DFT results

formula & symmetry & case & method & remark & result & experimental value \\
\hline
tetragonal SnPbSeTe & P4/mmm & +3% biaxial strain in the (001) plane, other dimensions held & GGA-PBE & - & E$_{strain}$ 18.13 meV atom⁻¹; average in-plane stress (tensile positive) 2.903 GPa & - \\
cubic perovskite strontium titanium oxide & - & +1% uniaxial strain along [001] & PBEsol+U & - & mean atomic volume 11.9 Å³ per atom & unstrained SrTiO3 (Pm-3m): volume 11.85 Å³/atom (diffraction) \\
stannite copper manganese tin sulfide & I$\bar{4}$2m & - & GGA-PBE & - & DOS near E$_F$ (about ±0.2 eV) 0.138 states/eV per atom; spin polarisation of the electronic states near the Fermi level 20.05 %; maximum site-projected spin moment 4.012 μB & ordered moment 4.28 μB (for Mn, at 2 K, by neutron diffraction, on a single crystal) \\
inverse perovskite AlSc$_3$C & - & - & GGA-PBE & - & isotropic Poisson ratio (VRH) 0.174; polycrystalline longitudinal elastic wave velocity v$_l$ 8.243 km s⁻¹; shear sound speed (polycrystalline) 5.181 km s⁻¹; θ$_D$ from elastic constants 644.6 K & - \\
orthorhombic CoFe$_4$ & Fmmm & +2% uniaxial strain along [010] & GGA-PBE & - & magnetization M 2.31 μB/atom & - \\
B3 aluminium arsenide & - & -1.6% biaxial strain in the (110) plane & CHGNet 0.3.0 (machine-learned potential) & - & E$_{strain}$ 1.526 meV atom⁻¹; average in-plane stress (tensile positive) -0.621 GPa & - \\
trigonal AlCrTiC & P$\bar{3}$m1 & P3m1 order with 17% unlike pairs & r²SCAN & doubtful: it includes the strain energy of another functional's geometry & formation energy -0.41 eV/atom & - \\
Ru9Rh & P-6m2 & +2.4% biaxial strain in the (0001) plane & GGA-PBEsol & - & DOS near E$_F$ (about ±0.2 eV) 0.885 states/eV per atom; E$_{strain}$ 30.89 meV atom⁻¹; average in-plane stress (tensile positive) 14.81 GPa & - \\
rhombohedral Ti$_2$Si$_3$C$_3$Sn$_2$ & R3m & - & LDA & doubtful: it includes the strain energy of another functional's geometry & formation energy 0.36 eV/atom & - \\
rhombohedral Al$_2$YLaS$_6$ & R32 & - & CHGNet 0.3.0 (machine-learned potential) & - & mean atomic volume 20.2 Å³ per atom & - \\
orthorhombic RuPbO$_3$ & Imma & - & GGA-PBEsol & - & magnetization M 0.19 μB/atom & - \\
rhombohedral Te$_3$MoO$_{12}$ & R$\bar{3}$ & +0.5% biaxial strain in the (0001) plane & GGA-PBE & - & a-axis length 10.54 Å; lattice parameter c 6.403 Å; ρ$_{calc}$ 5.425 g/cm^3; average nearest-neighbor distance ⟨d$_{NN}$⟩ 1.927 Å; minimum first-shell distance around Mo 1.908 Å; longest Mo–neighbour distance in the first coordination sphere 1.908 Å & - \\